Comparing methods with experiment: volume

### MgPdF6 (R-3)
| source | value | notes |
|---|---|---|
| PBE0 | 12.63 Å³/atom | calculated |
| PET-OMAD-S (machine-learned potential) | 12.28 Å³/atom | calculated |
| optB88-vdW | 11.99 Å³/atom | calculated |
| DFT (r2SCAN) | 11.99 Å³/atom | calculated |
| DFT (LDA) | 11.2 Å³/atom | calculated |
| DFT (PBE) | 13.04 Å³/atom | calculated |
| DFT (PBEsol) | 12.24 Å³/atom | calculated |
| PET-MAD-S 1.6+D3(BJ) (machine-learned potential) | 11.68 Å³/atom | calculated |
| expt. | 12.06 Å³/atom | diffraction |

### C8H9BrOS (P-1)
| source | value | notes |
|---|---|---|
| r2SCAN+rVV10 | 10.08 Å³/atom | calculated |
| expt. | 10.85 Å³/atom | 296 K, diffraction |

### P2Te3O11 (P21/c)
| source | value | notes |
|---|---|---|
| r2SCANh | 14.03 Å³/atom | calculated |
| DFT (r2SCAN) | 14.11 Å³/atom | calculated |
| expt. | 13.78 Å³/atom | diffraction |

### Cs2CoSiO4 (Cmc21)
| source | value | notes |
|---|---|---|
| r2SCAN+U | 18.57 Å³/atom | calculated |
| DFT (PBE) | 19.33 Å³/atom | calculated |
| PBE+U | 19.43 Å³/atom | calculated |
| hybrid DFT (HSE06) | 18.91 Å³/atom | calculated |
| expt. | 18.46 Å³/atom | diffraction |

### ZrCu2Zn (Fm-3m)
| source | value | notes |
|---|---|---|
| PBEsol+SOC | 14.35 Å³/atom | calculated |
| DFT (PBEsol) | 14.35 Å³/atom | calculated |
| DFT (PBE) | 15.04 Å³/atom | calculated |
| DFT (r2SCAN) | 14.61 Å³/atom | calculated |
| rSCAN | 14.61 Å³/atom | calculated |
| PET-OMAD-S (machine-learned potential) | 14.35 Å³/atom | calculated |
| r2SCAN+D3(BJ) | 14.32 Å³/atom | calculated |
| hybrid DFT (HSE06) | 14.93 Å³/atom | calculated |
| expt. | 14.75 Å³/atom | diffraction |

### beta-KBiP2Se6
| source | value | notes |
|---|---|---|
| PET-OMat-S (machine-learned potential) | 29.25 Å³/atom | calculated |
| r2SCAN+rVV10 | 27.01 Å³/atom | calculated |
| PBE+D4 | 26.63 Å³/atom | calculated |
| DFT (PBE) | 29.16 Å³/atom | calculated |
| PBE+D3 | 26.25 Å³/atom | calculated |
| DFT (r2SCAN) | 28.43 Å³/atom | calculated |
| expt. | 27.13 Å³/atom | diffraction |

### GaCl3 (C2/m)
| source | value | notes |
|---|---|---|
| PBE0 | 36.48 Å³/atom | calculated |
| DFT (LDA) | 26.29 Å³/atom | calculated |
| r2SCAN+D4 | 29.09 Å³/atom | calculated |
| DFT (PBE) | 37.63 Å³/atom | calculated |
| DFT (PBEsol) | 31.69 Å³/atom | calculated |
| revTPSS | 43.76 Å³/atom | calculated |
| hybrid DFT (HSE06) | 36.41 Å³/atom | calculated |
| DFT (r2SCAN) | 31.07 Å³/atom | calculated |
| expt. | 29.31 Å³/atom | diffraction |

### TlC3H2S (P-1)
| source | value | notes |
|---|---|---|
| DFT (r2SCAN) | 14.83 Å³/atom | calculated |
| expt. | 14.46 Å³/atom | 298 K, diffraction |

### beta-ZrI2
| source | value | notes |
|---|---|---|
| DFT (r2SCAN) | 34.04 Å³/atom | calculated |
| rev-vdW-DF2 | 31.76 Å³/atom | calculated |
| r2SCAN+D3 | 32.21 Å³/atom | calculated |
| r2SCAN+rVV10 | 32.17 Å³/atom | calculated |
| vdW-DF3-opt2 | 31.45 Å³/atom | calculated |
| expt. | 31.73 Å³/atom | diffraction |

### NaLa(SO4)2 (P-1)
| source | value | notes |
|---|---|---|
| hybrid DFT (HSE06) | 12.73 Å³/atom | calculated |
| DFT (r2SCAN) | 12.55 Å³/atom | calculated |
| r2SCAN+rVV10 | 12.31 Å³/atom | calculated |
| expt. | 12.27 Å³/atom | diffraction |

### marcasite FeS2
| source | value | notes |
|---|---|---|
| PET-MAD-S 1.6+D3(BJ) (machine-learned potential) | 13.27 Å³/atom | calculated |
| DFT (r2SCAN) | 13.47 Å³/atom | calculated |
| rev-vdW-DF2 | 13.45 Å³/atom | calculated |
| DFT (LDA) | 12.8 Å³/atom | calculated |
| SevenNet-0 (machine-learned potential) | 13.56 Å³/atom | calculated |
| hybrid DFT (HSE06) | 13.56 Å³/atom | calculated |
| DFT (PBE) | 13.57 Å³/atom | calculated |
| DFT (PBEsol) | 13.01 Å³/atom | calculated |
| expt. | 13.61 Å³/atom | diffraction |

### CeSI (Pbca)
| source | value | notes |
|---|---|---|
| DFT (PBEsol) | 28.92 Å³/atom | calculated |
| r2SCAN+rVV10 | 30.91 Å³/atom | calculated |
| expt. | 30.90 Å³/atom | diffraction |

### C12H32N2O9 (C2)
| source | value | notes |
|---|---|---|
| optB88-vdW | 7.728 Å³/atom | calculated |
| r2SCAN+D3(BJ) | 7.845 Å³/atom | calculated |
| HSE06+D3(BJ) | 8.02 Å³/atom | calculated |
| SevenNet-0+D3(BJ) (machine-learned potential) | 7.697 Å³/atom | calculated |
| r2SCAN+rVV10 | 7.78 Å³/atom | calculated |
| expt. | 8.25 Å³/atom | 120 K, diffraction |

### Nb7B4C4 (Immm)
| source | value | notes |
|---|---|---|
| DFT (PBE) | 10.97 Å³/atom | calculated |
| r2SCAN+rVV10 | 10.88 Å³/atom | calculated |
| DFT (r2SCAN) | 10.93 Å³/atom | calculated |
| expt. | 10.91 Å³/atom | diffraction |

### NaVOF4·H2O (Pna21)
| source | value | notes |
|---|---|---|
| DFT (r2SCAN) | 11.44 Å³/atom | calculated |
| expt. | 11.33 Å³/atom | 100 K, diffraction |

### C7H6CoN4 (C2/c)
| source | value | notes |
|---|---|---|
| r2SCAN+rVV10 | 11.52 Å³/atom | calculated |
| expt. | 12.00 Å³/atom | 298 K, diffraction |